Crystal  Symmetry  Method  Atomic volume [Å^3/atom]  experiment
tetragonal Bi2O2Se  I4/mmm  BEEF-vdW  19.6  volume = 18.49 Å³/atom (diffraction)
orthorhombic RbPSe6  Pca2_1  PBE+D3  28.0  volume = 28.92 Å³/atom (293 K, diffraction)
hexagonal NbB2  -  LAK  9.4  -
tetragonal KBH4  -  rev-vdW-DF2  11.8  volume = 12.01 Å³/atom (diffraction)
orthorhombic CsGeB3O7  Pna2_1  vdW-DF3-opt2  13.6  volume = 13.69 Å³/atom (293 K, diffraction)
L21 Ni2NbAl  -  rVV10  13.7  -
cubic InTe  Fm-3m  BEEF-vdW  32.3  volume = 29.22 Å³/atom (diffraction)
CoSn-type RhPb  -  revPBE  22.0  volume = 20.61 Å³/atom (diffraction)